DFT results

| Crystal | Symmetry | Case | Functional | Remark | Result | expt. |
|---|---|---|---|---|---|---|
| PbTe2 | Pa-3, cubic | - | r2SCAN+rVV10 | - | computed bandgap 0.34 eV | - |
| Cu4Al3 | R-3 | neutral Al-on-Cu antisite (next to 6 Al and 8 Cu), 28-atom cell | DFT-LDA | - | DOS near E_F (about ±0.4 eV) 0.267 states/eV per atom | - |
| ordered Mg0.25Hg0.75S | P-43m, cubic | - | revTPSS | - | effective mass of electrons 0.08 m_0 | - |
| rutile-type F2Pd | P42/mnm, tetragonal | - | r2SCAN meta-GGA | - | mean atomic volume 13.5 A^3/atom | volume = 13.64 Å³/atom (diffraction) |
| CoFe3Ni6Pt2V4 | C2, monoclinic | - | DFT (PBEsol) | - | net magnetization 0.77 Bohr magnetons per atom | - |
| Fr2I6Th | P-3m1, trigonal | - | rev-vdW-DF2 | - | computed bandgap 3.12 eV | - |
| In2Al3P2As3 | C2 | - | r2SCAN+SOC | doubtful | effective mass of electrons 0.33 m_0 | - |
| K2O7W2 | P21/c, monoclinic | (010) slab, film 6.9 angstroms in thickness | DFT (PBEsol) | - | E_surf 0.17 J/m^2 | - |
| CuMg4Zn | I422, tetragonal | - | r2SCAN meta-GGA | - | unit-cell edge length a 6.568 Å; unit-cell parameter c 5.152 Å; crystal density 3.380 g/cm3; mean nearest-neighbour (NN) spacing 2.707 Å; minimum interatomic distance 2.576 Å | - |
| InNi6Sc8Sn | P2/m, monoclinic | - | vdW-DF2 | doubtful: it includes the strain energy of another functional's geometry | excess enthalpy over a mechanical mixture of R-3m Sc4Ni3In and R-3m Sc4Ni3Sn -1.509 meV atom⁻¹ | - |
| CdPb2SeTe2 | Imm2, orthorhombic | (010) slab, film 12.4 angstroms in thickness | DFT (PBEsol) | - | VBM depth below vacuum 4.33 eV | - |
| Ge3HfPd3Sc2 | Amm2, orthorhombic | (010) slab, film 11.6 angstroms in thickness | vdW-DF3-opt2 | - | electron work function 3.79 eV | - |
| WC-type HfS | P-6m2, hexagonal | (11-20) slab, film 11.7 angstroms in thickness | MACE-MPA-0 (machine-learned potential) | - | E_surf 1.24 J/m^2 | - |
| ordered CdS0.6Te0.4 | Imm2, orthorhombic | (100) slab, film 6.5 angstroms in thickness | PET-OMat-S (machine-learned potential) | - | E_surf 0.27 J/m^2 | - |
| FeNb2 | I4/mcm, tetragonal | substitutional Mn impurity at the Fe site, 1 of 8 replaced | HSE06 hybrid DFT | doubtful: the cell isn't fully relaxed | DOS near E_F (about ±0.4 eV) 0.722 states/eV per atom | - |
| Al10Co4TaTi | C2/m, monoclinic | - | HISS | - | DOS near E_F (about ±0.4 eV) 0.311 states/eV per atom | - |